Calculated properties

1. Ag2As2Ca in P-3m1: r2SCAN meta-GGA ρ 6.078 g/cm3, ⟨d_NN⟩ 2.702 angstrom, lattice parameter along the a axis 4.415 angstrom, lattice parameter c 6.565 angstrom, mean distance between the silver site and the 4 closest atoms 2.628 angstrom
2. BaIn2SeTe3 in C2: HSE06 hybrid DFT ΔE_f -1.0 eV/atom
3. SrAl2Y in Fm-3m: PET-OMat-S (machine-learned potential) bulk modulus 44 GPa
4. GeN2Na2 in I4/mmm: r2SCAN meta-GGA (remark: without LO-TO splitting) highest optical phonon frequency at Γ 979 1/cm
5. CGe3Si3Sn in Pm: HSE06 hybrid DFT average volume per atom 20 Å³ per atom
6. MgSnTe2 in P3m1: BEEF-vdW (remark: without LO-TO splitting) highest optical phonon frequency at Γ 231 1/cm
7. ordered In0.2Ga0.8P0.2Sb0.8 in R3m: r2SCAN meta-GGA D(E) averaged from about 0.2 eV below to about 0.2 eV above E_F 0.047 states/eV per atom
8. Cu2PtTi in I4/mmm: r2SCAN meta-GGA average volume per atom 13 Å³ per atom
9. PSr in C2/m: r2SCAN meta-GGA average volume per atom 27 Å³ per atom [experiment: PSr (P-62m): volume 28.14 Å³/atom (diffraction)]
10. Ti6O in Cmmm: MS-PBEl ΔE_f -0.8 eV/atom
11. HfMn3Ti2V6 in Immm: r2SCAN meta-GGA ΔE_f 0.0 eV/atom
12. Ca2LaInO in P4/mmm: AM05 average volume per atom 24 Å³ per atom